DFT results

DFT-r2SCAN gives Mg6AgIn3 intermetallic (P21/m, No. 11) an atomic volume of 21.6 Å^3/atom.
DFT-r2SCAN predicts that the yttrium ruthenium silicide YRu4Si2 (P42/mnm, No. 136) has an atomic volume of 15.3 Å^3/atom.
DFT-r2SCAN predicts that the calcium rhodium arsenide CaRhAs (P-62m, No. 189) has an atomic volume of 18.4 Å^3/atom.
r²SCAN+rVV10 predicts that the zinc gallium chromium telluride Zn2GaCr3Te8 (R-3m, No. 166) has an atomic volume of 26.4 Å^3/atom.
DFT-r2SCAN predicts that the potassium aluminum titanium oxide KAlTi2O6 (C2/c, No. 15) has an atomic volume of 14.8 Å^3/atom.
DFT-r2SCAN predicts that SrZn2Ge2 (C2/m) has an atomic volume of 20.2 Å^3/atom.
DFT-r2SCAN gives ZrCu9In2 (R-3m) an atomic volume of 14.0 Å^3/atom.
DFT-r2SCAN predicts that the bismuth magnesium platinum oxide BiMgPtO6 (P42nm, No. 102) has an atomic volume of 11.8 Å^3/atom.
r²SCAN+rVV10 predicts that Sr(SH)I (P63mc, No. 186) has an atomic volume of 29.3 Å^3/atom.
DFT-r2SCAN gives LaMgAg2 intermetallic (Amm2, No. 38) an atomic volume of 24.8 Å^3/atom.
DFT-r2SCAN gives the cesium sodium platinum fluoride CsNaPtF6 (P312, No. 149) an atomic volume of 20.1 Å^3/atom.
DFT-r2SCAN predicts that the scandium tin selenide Sc2SnSe4 (Cmcm, No. 63) has an atomic volume of 24.5 Å^3/atom.
DFT-r2SCAN predicts that the strontium nickel platinum germanide Sr2NiPt3Ge4 (P-4m2, No. 115) has an atomic volume of 19.2 Å^3/atom.
r²SCAN+rVV10 gives the potassium thallium mercury bromide K2Tl2HgBr6 (C2/m, No. 12) an atomic volume of 35.3 Å^3/atom.
DFT-r2SCAN predicts that HfTiFeCo (F-43m) has an atomic volume of 14.5 Å^3/atom.
r²SCAN+rVV10 predicts that the indium zirconium selenide In2ZrSe3 (P21/m, No. 11) has an atomic volume of 27.1 Å^3/atom.
DFT-r2SCAN gives Sr2NF (I41/amd, No. 141) an atomic volume of 18.9 Å^3/atom.
DFT-r2SCAN gives the palladium arsenide PdAs (Pnma, No. 62) an atomic volume of 17.3 Å^3/atom.
DFT-r2SCAN gives Mg4In3Sn2 intermetallic (P-1, No. 2) an atomic volume of 23.5 Å^3/atom.
r²SCAN+U gives the barium iron titanium oxide BaFe4Ti2O11 (C2/c, No. 15) an atomic volume of 11.1 Å^3/atom.
r²SCAN+rVV10 gives the rubidium manganese zirconium selenide Rb2MnZr2Se6 (C2/m, No. 12) an atomic volume of 28.8 Å^3/atom.
r²SCAN+rVV10 predicts that the thallium neptunium bromide TlNpBr4 (C2/c, No. 15) has an atomic volume of 36.1 Å^3/atom.
r²SCAN+rVV10 gives 6H-CdI2 (P-3m1, No. 164) an atomic volume of 35.9 Å^3/atom. When CdI2 (P3m1) is measured, the volume is 35.47 Å³/atom (diffraction).
DFT-r2SCAN gives Na3SiO3(OH)·H2O (P21/c, No. 14) an atomic volume of 10.4 Å^3/atom. When it is measured, the volume is 10.53 Å³/atom (diffraction).